1. ordered AgCl0.6I0.4 in Immm, orthorhombic, (001) plane strained biaxially by +3%, remaining dimensions unchanged: PBE (remark: doubtful) orientationally averaged effective hole mass (harmonic average) 0.628 m₀
2. MgCuP in Pnma: PBE unit cell dimension a 6.529 Å, unit-cell parameter b 3.852 Å, unit cell dimension c 7.146 Å, ρ 4.391 g/cm³, ⟨dNN⟩ 2.470 Å, minimum first-shell distance around Cu 2.406 Å [experiment: a = 6.532, b = 3.835, c = 7.17 Å (X-ray diffraction, on the paper's own axes)]
3. Hf2O8TiZr in P-42m, tetragonal: HSE06 calculated band gap 5.2 eV
4. MgNiZn in Imma, orthorhombic, under uniaxial strain of -2.25% in the [100] direction: SevenNet-l3i5 (machine-learned potential) V/N 14 A^3/atom
5. Al3As5Ga3Sb in P3m1, trigonal, -2% biaxial strain parallel to (0001): GFN1-xTB (tight binding) lowest zone-center optical phonon frequency (negative if imaginary) 20.34 cm^-1
6. ScGeSbTe4 in I-4m2, -1.5% biaxial strain in the (001) plane: PET-OMAD-S (machine-learned potential) V/N 29 A^3/atom
7. C2PbSi in I-42d, tetragonal: PBE isotropic shear modulus μ (Hill approximation) 108.2 GPa, aggregate Young's modulus Y (VRH) 259.2 GPa, C11 244.8 GPa, C12 85.19 GPa, C13 97.30 GPa
8. Cd5S2Se2Te in I-4m2, tetragonal, pressurized to 2 GPa: PBEsol calculated lowest direct band-gap energy E_dir 0.452 eV
9. ordered Ta0.4Nb0.6N in R-3m, rhombohedral, pressurized to 5 GPa: PBEsol DOS near EF (about ±0.2 eV) 0.434 states/eV per atom
10. Au3Cu in Pm-3m, cubic: r2SCAN lowest zone-center optical phonon frequency (negative if imaginary) 80.43 cm^-1
11. wurtzite CdS in P63mc, +4.5% shear strain between [11-20] and [0001]: HSE06@PBE calculated band gap 1.9 eV [experiment: unstrained CdS (wurtzite, P63mc): band gap = 2.42 eV (at Γ)]
12. 1T-titanium ditelluride: LDA+SOC calculated band gap 0.0 eV [experiment: band gap = 0 eV (metallic, no gap)]